DFT results

## CdAlSbS (#160)
PET-OMat-S (machine-learned potential) results
minimum optical phonon frequency ω_min at the Γ point (imaginary modes negative): 44.26 cm-1

## hcp Cu (#194)
PBEsol results
cell volume per atom: 11.4 Å³ per atom
experimental value: Cu (Fm-3m): volume 11.81 Å³/atom (diffraction)

## CaMn2O5 (Pmmn), on the lattice of CaV2O5
BEEF-vdW results
magnetic moment per atom: 0.75 Bohr magnetons per atom

## vanadium molybdenum germanide V3Mo3Ge2 (#25), constrained to the V3Cr3Ge2 lattice
r2SCAN results
electronic DOS in a window of about ±0.2 eV centered on the Fermi energy: 0.335 states/eV per atom

## hafnium tantalum selenide HfTaSe4 (#164), biaxial ε∥ = +1.5%, (0001) plane
r²SCAN+D3(BJ) results
cell length a: 3.675 Å
unit-cell parameter c: 12.35 Å
crystal density: 7.766 g/cc
⟨dNN⟩: 2.638 Å
min. Se–1NN distance: 2.627 Å
longest Se–X distance (X = first-shell neighbor): 2.648 Å

## Ag2ZnAsSeS3 (Cc)
PET-OMAD-S (machine-learned potential) results
cell volume per atom: 22.4 Å³ per atom

## Al4B3N3As4 (#160)
r2SCAN results
formation enthalpy: -0.15 eV/atom

## silver indium iodide AgIn4I5 (#166)
r2SCAN results
calculated minimum vertical band gap: 1.520 eV